LaAg3Al2 in Cmcm / r2SCAN / cell volume per atom: 20.7 Å^3/atom [experiment: LaAg3Al2 (P6/mmm): volume 20.21 Å³/atom (diffraction)]
Rb(UO2)2(C2O4)2(OH)·2H2O in P21/m / r2SCAN+U / minimum H–O interatomic distance: 0.96 Å / minimum C–O interatomic distance: 1.25 Å / minimum U–O interatomic distance: 1.77 Å / minimum Rb–O interatomic distance: 2.92 Å
Th₃CmO₈ in #166 / r2SCAN / formation energy per atom including spin-orbit coupling: -3.901 eV/atom / Fermi-level density of states g(E_F) in the presence of SOC: 0.14 per eV per atom
Rb₅As₂I₂ in #64 / r2SCAN+rVV10 / Rb 4p orbital occupancy per atom: 6.0 / mean energy of the filled rubidium 4p states measured from the Fermi level: -12.48 eV / As 4s orbital occupancy per atom: 1.8 / mean energy of the filled arsenic 4s states measured from the Fermi level: -9.82 eV / As 4p orbital occupancy per atom: 4.1 / mean energy of the filled arsenic 4p states measured from the Fermi level: -1.77 eV
Ba2Ag3InBi4 in P-4m2 / r2SCAN+rVV10 / modulus of elasticity in shear: 14.1 GPa / Young's modulus E: 38.7 GPa / lateral contraction ratio ν: 0.37 / ρ: 8.53 g/cm³ / bulk modulus B: 48.6 GPa / universal anisotropy: 0.78
Cs₃ThU₂Te₆ in #12 / r2SCAN+rVV10 / E_form: -1.31 eV/atom
C₂₀H₃₄N₂NiO₄P₂S₄ in #2 / r2SCAN+rVV10 / mean Bader effective charge Q_B of S: -0.94 e
Sr₈AuGa₂ in #12 / r2SCAN / stiffness matrix element C11: 27.1 GPa / stiffness matrix element C12: 14.2 GPa / stiffness matrix element C13: 13.4 GPa / stiffness matrix element C22: 39.1 GPa / stiffness matrix element C23: 14.3 GPa / stiffness matrix element C33: 35.8 GPa
Mg2In9Sn in P4/mmm / r2SCAN / nearest-neighbour spacing d(In–In): 3.23 Å / minimum In–Sn interatomic distance: 3.23 Å / minimum Mg–In interatomic distance: 3.23 Å
CaLaGaAl in #216 / r2SCAN / mean Bader effective charge Q_B of Ca: 1.30 e / mean Bader effective charge Q_B of La: 1.15 e / mean Bader effective charge Q_B of Ga: -1.24 e / mean Bader effective charge Q_B of Al: -1.21 e
La₂ScPt₃Al₄ in #115 / r2SCAN / hyperbolic window width: 0.00 eV / mean interband ε″ (800–2500 nm): 37
Cu3AsS4 in I-42m / r2SCAN / mean Bader effective charge Q_B of Cu: 0.57 e / mean Bader effective charge Q_B of As: 1.00 e / mean Bader effective charge Q_B of S: -0.68 e
Nb₂V₃Fe in #194 / r2SCAN / unsigned quadrupole coupling constant (QCC) of V: 1.74 MHz / frequency of the uppermost V NQR line: 0.370 MHz / EFG V_zz (Fe): -2.30 ×10²¹ V/m² / Fe quadrupolar asymmetry parameter η_Q: 0.00
Cu3Ti(PO4)4 in Pm / r2SCAN / minimum P–O interatomic distance: 1.51 Å / minimum Cu–O interatomic distance: 1.83 Å / minimum Ti–O interatomic distance: 1.86 Å
MnIn₅ in #140 / r2SCAN / Bader volume averaged over Mn sites: 15.9 Å³ / Bader volume averaged over In sites: 25.8 Å³
C₁₂H₁₄CoN₄O₄S₂ in #2 / r2SCAN+rVV10 / valence band edge splitting ΔE_v between spin channels: 0.58 eV / spin splitting between the conduction band edges: 0.23 eV
Cs2LiAsO4 in Cmc21 / r2SCAN + SOC / spin-splitting energy ΔE (VB): 3 meV / conduction-electron spin splitting: 0.00 meV
Sc₄RuIr in #123 / r2SCAN / mean Bader effective charge Q_B of Sc: 1.27 e / mean Bader effective charge Q_B of Ru: -2.49 e / mean Bader effective charge Q_B of Ir: -2.58 e
Y₆Te₂S in #12 / r2SCAN+rVV10 / interband ε_2 at 0.5 eV: 39 / interband ε_2 at 0.75 eV: 32 / interband ε_2 at 1 eV: 22 / interband ε_2 at 1.25 eV: 17 / interband ε_2 at 1.5 eV: 16 / interband ε_2 at 2 eV: 14
Pd₅Bi₆ in #71 / r2SCAN / Pd 4d PDOS at E_F (states/eV/Pd atom): 0.24 / Bi 6s PDOS at E_F (states/eV/Bi atom): 0.048 / Bi 6p PDOS at E_F (states/eV/Bi atom): 0.47
Sc₆Zn₂CO in #225 / r2SCAN / cell volume per atom: 17.3 Å^3/atom
DyCoGa₅ in #123 / r2SCAN / CIELAB lightness L*: 78 / a*: 0.00 / CIELAB b* (+ yellow, − blue): -7 / CIELAB chroma C*: 7
Li₆TeS₂ in #139 / r2SCAN / Bader volume averaged over Li sites: 3.7 Å³ / Bader volume averaged over Te sites: 53.6 Å³ / Bader volume averaged over S sites: 41.8 Å³
La₃Bi₂Sb in #71 / r2SCAN+rVV10 / ρλ product along the least favorable axis: 215 ×10⁻¹⁶ Ω m²